First-principles data

zinc-blende GaAs (space group F-43m), +2% biaxial strain in the (001) plane | bond-order (force field) (remark: without LO-TO splitting) | ω_max(Γ) 299 cm-1; vs measured: unstrained GaAs (F-43m): highest zone-centre phonon 269 cm⁻¹ (far-infrared ellipsometry)
Ta2VC3 (space group P-3m1), under uniaxial strain of -1.6% in the [0001] direction | DFT (PBE) | volume per atom 10.5 Å3/atom
NaAgLi2H8N4 (space group C2), under uniaxial strain of +3.6% in the [001] direction | PBE+D3(BJ) | conduction-band effective mass 0.57 m_e
Sr2CrHfO6 (space group Fm-3m) | DFT (PBEsol) | magnetic moment 0.20 μB per atom
rock-salt zirconium(III) nitride, +1.5% (001) biaxial strain | DFT (LDA) | density of states N(E) averaged over approximately EF ± 0.2 eV 0.323 states/eV per atom | mean magnitude of the group velocity on the Fermi surface 10.34 10⁵ m/s | strain-induced change in total energy 10.91 meV per atom | half-trace of the in-plane stress tensor (compression negative) 9.612 GPa
ScInN2 (space group R-3m) | DFT (PBE) (remark: without LO-TO splitting) | ω_max(Γ) 560 cm-1
Sn3Ge2C (space group Imm2) | revTPSS | density of states N(E) averaged over approximately EF ± 0.2 eV 0.112 states/eV per atom
PdNiSi2 (space group P4mm) | PET-OMat-S (machine-learned potential) | elastic stiffness c44 85.97 GPa
WTaSe4 (space group P-3m1) | DFT (LDA) | volume per atom 20.3 Å3/atom
CrMoN2 (space group P4/mmm) | DFT (PBEsol) | volume per atom 9.3 Å3/atom
YRe2SiC (space group Cmcm), under uniaxial strain of +1.5% in the [100] direction | DFT (PBEsol) | volume per atom 15.4 Å3/atom
Ba2LaSbO6 (space group R-3), -1% (0001) biaxial strain | PBE0@PBE | theoretical Eg^dir 6.527 eV